Simulation summary

r2SCAN predicts that Cs₃PdH (Pm-3m, No. 221) has a maximum phonon frequency ω_max at the Gamma point (no NAC) of 642 cm-1, a frequency ω of the phonon with the highest infrared intensity of 642 cm-1, a ratio of strongest-line to total infrared intensity (I_max/I_tot) of 95 %, a maximum IR mode intensity of 4318 km/mol per formula unit and a volume-normalized sum of all IR mode intensities of 23.41 km/mol per Å³.
HSE06 gives BaNH (I4mm) a calculated minimum direct energy gap of 2.71 eV.
r2SCAN predicts that Ac₂AgGa₇ (P-4m2, No. 115) has a V/N of 21.5 Å^3/atom.
r2SCAN predicts that Na₁₁Te₄F₃ (I-4m2, No. 119) has a formation enthalpy of -1.71 eV per atom.
rev-vdW-DF2 predicts that LiZnN (P6₃mc, No. 186) has a net magnetization of 0.00 Bohr magnetons per atom.
r2SCAN, from the optical spectrum predicts that CaMg₂Pd (Cmcm, No. 63) has a plasma frequency of the Drude term of 5.38 eV.
r2SCAN predicts that LiDyRhBi (F-43m, No. 216) has a formation enthalpy of -0.75 eV per atom.
r2SCAN+rVV10 predicts that β-GaO(OH) (Pmn2₁, No. 31) has a max. k_t² of 9.5 %, a piezoelectric charge coefficient d33 along the direction of its maximum of 6.5 pC/N, an e33,max of 1.85 C m⁻², a maximum piezoelectric voltage constant g33 of 53.4 mV m/N, a dh of 7.1 pC/N and a maximum shear piezoelectric coefficient of 8.2 pC/N.
r2SCAN predicts that TiS₂ (P-3m1, No. 164) has an electronic contribution to the dielectric constant of 14.87, a frequency of the softest optical mode at the Brillouin-zone center of 111 cm-1, a highest phonon frequency at Γ with the non-analytical term correction of 393 cm-1 and a mean polar phonon frequency of 112 cm-1. When it is measured, the electronic permittivity is 13.7 (in the basal plane, infrared reflectivity).
r2SCAN+rVV10, for the best-conducting or the mean polarisation gives LiIr₂Zn₂ (R-3m, No. 166) (remark: above a zero of ε1 at 1.78 eV that is too damped to count) a first plasmon energy Ep (best-conducting or mean polarisation) of 12.14 eV.
Boltzmann equation in PET-MAD, on a structure that the potential relaxed and DFT didn't predicts that BaCaAs2 (P-6m2) (temperature: 300) has a mean phonon thermal conductivity κph at 300 K from the Peierls-Boltzmann equation with a learned interatomic potential of 3.95 W/m-K, a κL along the highest-κL direction (BTE, MLIP, 300 K) of 4.21 W/m-K, a lowest principal lattice thermal conductivity (LTC) at 300 K from a phonon BTE calculation with a machine learning potential (MLP) of 3.45 W/m-K, a ratio of κL along the most conductive direction to that along the least conductive at 300 K (Boltzmann transport, ML interatomic potential) of 1.22, an average isotopically pure lattice thermal conductivity at 300 K (BTE, machine-learning potential) of 3.97 W/m-K and an avg. phonon linewidth/frequency (300 K, BTE, ML potential) of 2.3 %.
HSE06 predicts that Cu₂ZnO₂ (C222, No. 21) has a V/N of 12.4 Å^3/atom.
a learned potential, harmonic, on a structure that the potential relaxed and DFT didn't gives K3VO4 (Pnma) a MLIP-predicted lowest ω_opt(Γ) (< 0 if imaginary) of -14 cm-1, a highest zone-centre mode wavenumber from an ML force field neglecting LO/TO splitting of 872 cm-1, a lowest phonon frequency at cell-doubling wavevectors from a machine-learning potential (negative if imaginary) of -19 cm-1, an imaginary soft-mode frequency from an ML potential (most negative value, 0 if none) of -19 cm-1 and a highest phonon wavenumber calculated with a machine-learning force field of 895 cm-1.
r2SCAN+rVV10 gives ordered CsIn₀.₅Al₀.₅F₃ (Fm-3m, No. 225) a ρ_calc of 4.85 g/cm³, an energy relative to competing phases of 35 meV/atom and an E_coh of 4.53 eV per atom.
r2SCAN+rVV10 gives AgAlS₂ (P-4m2, No. 115) a V/N of 20.9 Å^3/atom. Experimentally, AgAlS2 (P3m1) has a volume of 18.14 Å³/atom (diffraction).
r2SCAN+D4 gives CuHgSCl (Pmc2₁, No. 26) a calculated band gap Eg of 0.92 eV. Measurements on CuHgSCl (orthorhombic) find a band gap of 1.52 eV (298 K).